Calculated properties

[DFT-PBEsol] Ag2AlCu2 (space group I4mm, #107), neutral silver-site vacancy (V_Ag) (next to 8 Ag and 5 Cu), 25-atom supercell: electronic DOS in a window of about ±0.4 eV centered on the Fermi energy = 0.277 states/eV per atom
[r2SCAN+rVV10] Mo5N8W3 (space group Pm, #6), neutral molybdenum-site vacancy (V_Mo) (site 4 of 5), 32 atoms per supercell, pure elements as reference (remark: doubtful: it includes the strain energy of another functional's geometry): formation energy E_f = 0.82 eV
[DFT-PBE] HfO4Zr (space group Pban, #50), substitutional bismuth impurity at the zirconium site (Bi_Zr), 1-in-4 replacement: calculated max. energy gap near E_F = 3.327 eV, calculated energy of the lowest unoccupied state relative to the highest occupied state = 0.161 eV
[DFT-PBE] As4GaIn3 (space group R3m, #160), (11-20)-oriented surface, t_film = 6.5 Å: surface formation energy = 0.48 J/m2
[DFT-PBEsol] TaNbC2 (space group P3m1), neutral Ta vacancy, 36-atom cell, from the pure elements: formation energy E_f = 4.51 eV
[PBE+D3(BJ)] CuI (space group P3m1), sheet, 2 layers: reciprocal of the direction-averaged inverse hole effective mass = 0.521 m_0
[DFT-PBEsol] chalcopyrite AgGaSe2: lattice parameter a = 5.924 angstrom, unit-cell parameter c = 11.15 angstrom, density ρ = 5.696 g/cm³, avg. NN distance r_NN = 2.477 angstrom, smallest interatomic separation = 2.436 angstrom [experiment: a = 5.99 Å (powder X-ray diffraction), density = 5.7 g/cm³ (chalcopyrite, 298 K)]
[SevenNet-l3i5 (machine-learned potential)] AlAsGa3P3 (space group R3m, #160), neutral arsenic-site vacancy (V_As), 32 atoms per supercell, pure elements as reference: formation energy E_f = 2.83 eV